OFR2 gives AuPdTi4 (Cmmm) an atomic volume of 16.2 A^3/atom. r2SCAN+SOC gives Ag4AuCu (C2/m) an atomic volume of 16.4 A^3/atom. rVV10 gives Pt2ZrSSe5 (Cm) an atomic volume of 22.9 A^3/atom. HISS+SOC gives LaThN2I (P21/m) (at 2 GPa) an atomic volume of 24.9 A^3/atom. PBEsol gives CoVZr (Imma) an atomic volume of 14.5 A^3/atom. MS2 gives half-Heusler SnAuMg (F-43m) an atomic volume of 22.0 A^3/atom. Experimentally, it has a volume of 21.95 Å³/atom (diffraction). SevenNet-0 (machine-learned potential) predicts that BiAlCa2O6 (I4/m) has an atomic volume of 12.2 A^3/atom. optB88-vdW predicts that Ag2LiRhH6 (P-3m1) has an atomic volume of 12.4 A^3/atom. PET-OMAD-S (machine-learned potential) gives HfIr3 (Pm-3m) an atomic volume of 15.1 A^3/atom. In the lab, HfIr3 (Pm-3m) shows a volume of 15.13 Å³/atom (diffraction). rVV10 gives stannite-type SnHgCu2S4 an atomic volume of 22.4 A^3/atom. LAK predicts that Ta2Mo2GeSi (P4mm) has an atomic volume of 16.4 A^3/atom. r²SCAN gives Al2GaPAs2 (I-4m2) (-1% uniaxial strain parallel to [001]) an atomic volume of 21.9 A^3/atom. mBEEF gives ZnBeSeTe (R3m) an atomic volume of 22.8 A^3/atom. optB86b-vdW predicts that WCoGe (P63mc) has an atomic volume of 13.6 A^3/atom. HSE06 gives ZnMn3C (Pm-3m) (biaxially strained by -2.4% in the (110) plane) an atomic volume of 13.0 A^3/atom. rev-vdW-DF2 predicts that 2H-tungsten ditelluride (P6_3/mmc) has an atomic volume of 25.7 A^3/atom. LDA gives BaCa2S3 (Immm) an atomic volume of 25.0 A^3/atom. HSE06 predicts that Ba2SiO4 (I4/mmm) has an atomic volume of 13.9 A^3/atom. Experiment gives Ba2SiO4 (Pnma) a volume of 15.84 Å³/atom (diffraction). r²SCAN gives AuAg2Pd6Mg3 (C2/m) an atomic volume of 15.8 A^3/atom. BLYP predicts that NiPtZr2Ge2 (P-4m2) has an atomic volume of 19.4 A^3/atom. HSE06 gives InSc2YN (P4/mmm) an atomic volume of 19.2 A^3/atom. HSE06 gives CdMg2S2Se (R3m) (at 2 GPa) an atomic volume of 23.9 A^3/atom. GAM predicts that Li3TaO4 (lithium orthotantalate) (I-42m) has an atomic volume of 12.0 A^3/atom. As measured, Li3TaO4 (C2/c) has a volume of 9.43 Å³/atom (293 K, diffraction). PET-OMat-S (machine-learned potential) gives Ti4GaC2P (P-6m2) an atomic volume of 13.2 A^3/atom. PBEsol gives Ga2PBi (I-42d) an atomic volume of 25.1 A^3/atom. PBEsol predicts that CdRh3Ca2 (R-3m) has an atomic volume of 18.5 A^3/atom. PET-OMat-S (machine-learned potential) predicts that RbSnInBr4Cl2 (C2) has an atomic volume of 39.0 A^3/atom. AM05 predicts that Zr2CO (R-3m) (-0.5% uniaxial strain along [0001]) has an atomic volume of 12.3 A^3/atom. HSE06 predicts that Ag3ZnCa6Ba2 (I4mm) has an atomic volume of 34.8 A^3/atom. optB86b-vdW gives Au2AgNa3C6 (C2/m) an atomic volume of 18.0 A^3/atom. HSE06 predicts that CuPtW (P4/nmm) has an atomic volume of 14.2 A^3/atom. HISS predicts that Pt5Mg (Cmmm) (-0.75% uniaxial strain parallel to [100]) has an atomic volume of 14.9 A^3/atom.